1. HfZrNbN3 (P-6m2), Sn substituting for Hf, 1 in 8: r2SCAN (remark: doubtful) substitution energy E_sub 6.3 eV
2. A15 PtV3, bismuth at the vanadium position, on 1 of 24 sublattice sites: r2SCAN+SOC substitution energy E_sub 2.7 eV
3. Ti6PtTe2 (titanium platinum telluride) (#189), (10-10) facet, t_film = 18.7 Å: HSE06 (remark: doubtful: it includes the strain energy of another functional's geometry) surface energy per unit area 1.4 J/m2
4. Y3C2 (yttrium carbide) (#166), (11-20) facet, t_film = 5.4 Å: r2SCAN average nearest-neighbor distance ⟨dNN⟩ 2.312 Å, slab thickness d between the centres of the outermost atoms 3.469 Å, minimum atomic pair distance r_min 2.241 Å
5. ScNb2Si2 (scandium niobium silicide) (#127), (100) facet, t_film = 13.7 Å: BEEF-vdW (remark: doubtful: it includes the strain energy of another functional's geometry) surface energy per unit area 2.6 J/m2
6. Cr-Pt compound CrPt5 (#65), (010) facet, t_film = 17.5 Å: r2SCAN D(E) averaged from about 0.2 eV below to about 0.2 eV above EF 1.207 states/eV per atom, spin polarisation near the Fermi level 37.36 %, largest single-site spin moment (m_max) 3.112 μ_B
7. Ba5Nb4O15 (barium niobium oxide) (#164), iridium at the niobium position (6-fold site), on 1 of 4 sublattice sites: r2SCAN theoretical largest energy gap near the Fermi level 2.019 eV, theoretical gap between the highest occupied and lowest unoccupied levels 0.000 eV; vs lab value: Ba5Nb4O15 (P-3m1): optical gap = 3.91 eV (at an unstated temperature, from the onset of diffuse reflectance, on a powder)
8. CsK2InBr4 (cesium potassium indium bromide) (#139): HSE06 theoretical band gap 3.5 eV
9. Ba-Ca-Mg compound Ba3CaMg (#63), (001) facet, t_film = 9.3 Å: HSE06 D(E) averaged from about 0.2 eV below to about 0.2 eV above EF 1.193 states/eV per atom
10. C40 TiSi2: HISS D(E) averaged from about 0.4 eV below to about 0.4 eV above EF 0.287 states/eV per atom
11. In3NAsSb (#44): PBEsol (remark: doubtful: it relaxed to a cell whose proportions differ from the given one's by over 8%) D(E) averaged from about 0.4 eV below to about 0.4 eV above EF 0.248 states/eV per atom
12. Ca-Pd-Ag compound Ca2Pd3Ag (#194), neutral silver monovacancy, 36-atom host supercell, chemical potentials taken from the elemental phases: PBEsol formation enthalpy 1.1 eV